First-principles data

PBE run on MoCrCN in P3m1, (11-20) surface plane, 8.4 Å film (remark: doubtful) finished: surface energy = 2.29 J/m²
PBE run on ReRh, (110) film, about 10 Å thick ({100} on the underlying cubic axes) finished: calculated band gap = 0.00 eV
HSE06@PBE run on Ge2STe in Cm, (0 1 0) surface plane, 4.0 Å film finished: calculated smallest direct gap = 1.854 eV
r2SCAN run on AlBN2 in P3m1, neutral Al vacancy, under -1% of biaxial strain in the (0001) plane, 36-atom cell, from the pure elements (remark: doubtful: it includes the strain energy of another functional's geometry) finished: defect formation energy = 7.64 eV
PBEsol run on YGaO3 in C2/m finished: lattice constant a = 13.25 Å, lattice constant b = 3.355 Å, lattice constant c = 6.109 Å, density = 5.126 g/cm³, mean distance to the nearest neighbour = 1.918 Å, β of the conventional cell = 99.54 °
PBEsol run on Ta2CN in P3m1 finished: density of states within about 0.2 eV of the Fermi level = 0.571 states/eV per atom
PBEsol run on GaAlSc2Y2N6 in C2 finished: energy of formation = -1.43 eV per atom
PET-OMat-S (machine-learned potential) run on TiHfN in Pmn21 finished: energy of formation = -1.29 eV per atom
PBE run on Bi2OSe2, sheet finished: ionization potential = 5.35 eV
HSE06@PBE run on chalcopyrite CdSiAs2 in I-42d, (1 1 0) surface plane, 6.3 Å film finished: calculated smallest direct gap = 1.005 eV [measured: bulk CdSiAs2 (I-42d): band gap = 1.55 eV]
PBE run on Zn2SrAs2 in P-3m1 finished: lattice constant a = 4.261 Å, lattice constant c = 7.308 Å [measured: a = 4.223, c = 7.268 Å (powder X-ray diffraction)]
SevenNet-l3i5 (machine-learned potential) run on SnSi2Ge3 in Pmn21 finished: shear modulus (Hill average) = 28.90 GPa, Young's modulus (Hill average) = 75.63 GPa, Poisson's ratio (Hill average) = 0.308, Vickers hardness (empirical estimate) = 4.365 GPa, longitudinal speed of sound in a polycrystal = 4.819 km/s, transverse speed of sound in a polycrystal = 2.537 km/s
PET-OMat-S (machine-learned potential) run on Zn4BeSe5 in I-4m2 (remark: without LO-TO splitting) finished: top optical phonon = 493 cm⁻¹
revPBE+D3(BJ) run on rhombohedral GaLaO3 in R-3c, (11-20) surface plane, 5.6 Å film (remark: doubtful: it includes the strain energy of another functional's geometry) finished: surface energy = 1.33 J/m²
PBEsol run on PtFe, (110) film, about 8 Å thick, with Mo for the outermost Fe (remark: doubtful) finished: work function = 4.94 eV
PET-OMat-S (machine-learned potential) run on PdTeSe in C2/m finished: energy of formation = -0.32 eV per atom
PW91 run on HgCdSe2 in P3m1 (remark: doubtful: it includes the strain energy of another functional's geometry) finished: energy of formation = -0.46 eV per atom
rev-vdW-DF2 run on MnSc2GeTe5 in P3m1, neutral tellurium vacancy (VTe) (site 3 of 5), 36-atom cell (remark: doubtful: the moment doesn't fit the electron count, so bands are partly filled on this k-mesh) finished: calculated gap between filled and empty levels = 0.000 eV
PBEsol run on CrB-type NiB, (0 0 1) surface plane, 7.4 Å film finished: mean distance to the nearest neighbour = 1.926 Å, distance between the film's outermost nuclei = 5.847 Å, shortest distance between two atoms = 1.784 Å
PBEsol run on TaW3Mo in Fmm2 finished: lowest optical phonon at the zone centre (negative if imaginary) = 75.29 cm⁻¹
LDA run on ZnMgO2 in C2/m, neutral oxygen vacancy (VO) (next to 3 Mg and 1 Zn), 32-atom cell, from the pure elements finished: defect formation energy = 5.83 eV
LDA run on manganosite (MnO), (0 0 1) surface plane, 6.7 Å film (remark: not the ground state) finished: work function = 2.83 eV
PBEsol run on Hf3MoC4 in R-3m, neutral C vacancy (next to 6 Hf), 32-atom cell finished: density of states within about 0.4 eV of the Fermi level = 0.255 states/eV per atom
LDA run on BN in F-43m, (1 1 0) surface plane, 12.8 Å film finished: ionization potential = 6.99 eV